Simulation summary

Q: What does PBE give for Na2In2GeS6 (space group I-42d) (compare: mixture)?
A: The DFT-PBE energy gap Eg is 2.24 eV.
In the lab, Na2In2GeS6 (Cc) shows a band gap of 3.17 eV (powder, 298 K, UV-vis diffuse reflectance).

Q: What does PBE give for Pb2MoO5 (space group C2/m) (compare: mixture)?
A: The DFT-PBE energy gap Eg is 3.01 eV.
In the lab, it shows a band gap of 4.25 eV (single crystal, optical absorption edge).

Task: estimate the PBE result for BaSrS2 (space group R-3m) (compare: mixture).
Answer: DFT-PBE energy gap Eg 2.31 eV

Task: estimate the PBE result for LaOsI (space group P-3m1) (compare: mixture).
Answer: DFT-PBE energy gap Eg 0.00 eV

Task: estimate the PBE result for V4C2N (space group C2) (compare: mixture).
Answer: DFT-PBE energy gap Eg 0.00 eV

Task: estimate the PBE result for CuF3 (space group R-3c) (compare: mixture).
Answer: DFT-PBE energy gap Eg 0.80 eV

Q: What does PBE give for Ru8B7P (space group Amm2) (compare: mixture)?
A: The DFT-PBE energy gap Eg is 0.00 eV.

Task: estimate the PBE result for CsLa2I5 (space group I4/mcm) (compare: mixture).
Answer: DFT-PBE energy gap Eg 0.18 eV

Q: What does PBE give for Ti2GaC MAX phase (compare: mixture)?
A: The DFT-PBE energy gap Eg is 0.00 eV.

Q: What does PBE give for RbMnFeS3 (space group C222_1) (compare: mixture)?
A: The DFT-PBE energy gap Eg is 0.12 eV.

Q: What does PBE give for Zr5Sb3 (space group P6_3/mcm) (compare: elements)?
A: The DFT-PBE energy gap Eg is 0.00 eV.
In the lab, it shows a band gap of 0 eV (a metal, no gap).